Compound; Space group; Case; Method; Result; experiment
Y3GaSi; Pmc21; -; r²SCAN; volume 24.6 Å³ per atom; -
La2AsTe; R-3m, rhombohedral; -; GGA-PBE; energy of formation -1.64 eV per atom; -
Pt5FeSi; P4/mmm, tetragonal; -; r²SCAN; energy of formation -0.51 eV per atom; -
Rh2FeZr; Fm-3m, cubic; -; r²SCAN; energy of formation -0.50 eV per atom; -
CH9P2O2N; P1, triclinic; -; r²SCAN+D4; "density 1.35 g/cm³; energy above competing phases 167 meV/atom"; -
IrTeBr; P3m1; -; r²SCAN+rVV10; volume 25.4 Å³ per atom; -
MoK4O4; P-1, triclinic; -; r²SCAN; net moment 0.00 μB per atom; -
Cs3Sb2Cl9; R3m, rhombohedral; -; r²SCAN+rVV10; volume 31.4 Å³ per atom; Cs3Sb2Cl9 (P321): volume 33.68 Å³/atom (diffraction)
MoNiN2; P6_3/mmc, hexagonal; -; r²SCAN; net moment 0.00 μB per atom; -
La2GdAs2; R-3m; -; r²SCAN; theoretical band gap 0.00 eV; -
NiCoTc2O6; R-3; -; r²SCAN+rVV10; theoretical band gap 0.92 eV; -
V2KP2; I4/mmm, tetragonal; -; r²SCAN; volume 20.9 Å³ per atom; -
BaTe2; I4/mcm, tetragonal; -; rev-vdW-DF2; volume 38.3 Å³ per atom; -
mawsonite SnFe2Cu6S8; -; -; r²SCAN; net moment 0.00 μB per atom; -
Mn3Cu2O8; C2/m, monoclinic; -; r²SCAN; volume 11.0 Å³ per atom; volume 10.04 Å³/atom (diffraction)
Sn3Se2Br2; C2/m; -; r²SCAN+rVV10; energy of formation -0.59 eV per atom; -
ScZnRbF6; Pmma, orthorhombic; -; r²SCAN; "shear modulus 40 GPa; Young's modulus 104 GPa"; -
Ni3GeP2; Cc, monoclinic; -; r²SCAN; "density 6.80 g/cm³; energy above competing phases 13 meV/atom; cohesive energy 4.51 eV/atom; states at Fermi level 0.33 per eV per atom"; -
Zr2Sc3K3O10; Cmcm, orthorhombic; compare: mixture; DFT-LDA; theoretical band gap in LDA 4.16 eV; -
Ru3RbO5N; P2_1/m, monoclinic; -; r²SCAN+rVV10; "density 5.40 g/cm³; energy above competing phases 77 meV/atom; cohesive energy 5.03 eV/atom"; -
Cr2LiF6; Pmmm, orthorhombic; -; the learned potential PET-OMATPES, at its own relaxed structure and not DFT's; "volume in a learned potential, at its own relaxed structure 13.03 Å³ per atom; formation energy in a learned potential, at its own relaxed structures -2.976 eV per atom; energy above rivals in a learned potential, at its own relaxed structures 86 meV per atom"; -
IrAgCs2Cl6; Fm-3m, cubic; -; GGA-PBE; "density 4.68 g/cm³; energy above competing phases 34 meV/atom; cohesive energy 3.12 eV/atom"; -
CaMnAs2; P4/nmm; -; r²SCAN; net moment 0.00 μB per atom; -
Fe2SrKO3F3; Pmma, orthorhombic; -; r²SCAN+U; energy of formation -2.64 eV per atom; -
NiFeKAs2; P4/nmm, tetragonal; -; r²SCAN; "largest atomic moment 2.86 μB; magnetisation 0.00 T; size of the spin polarisation at Fermi level 0.0 %; lead of parallel spins over the best other order -298 meV per magnetic atom"; -
Ca2HfVO6; P21/c; -; r²SCAN+U; density 5.74 g/cm³; -
RbGeCl3; R3c, rhombohedral; -; HSE; theoretical band gap 3.88 eV; RbGeCl3 (P21/m): optical gap 3.9 eV (powder, UV-visible absorption edge)
Sr2BN5; P2/m, monoclinic; -; HSE; theoretical least direct gap 1.79 eV; -
Mn2TaRb3As4; Cm, monoclinic; -; r²SCAN+rVV10; volume 29.0 Å³ per atom; -
LuKP2S6; P312, trigonal; -; r²SCAN; volume 27.4 Å³ per atom; -
LiFeO2; P-4m2; -; GGA-PBE; "largest atomic moment 3.25 μB; magnetisation 0.00 T; lead of parallel spins over the best other order -589 meV per magnetic atom"; LiFeO2 (tetragonal, I41/amd): ordered moment 4.5 μB (for Fe, 77 K)
LiEuO2; P21/c; -; r²SCAN; net moment 1.50 μB per atom; -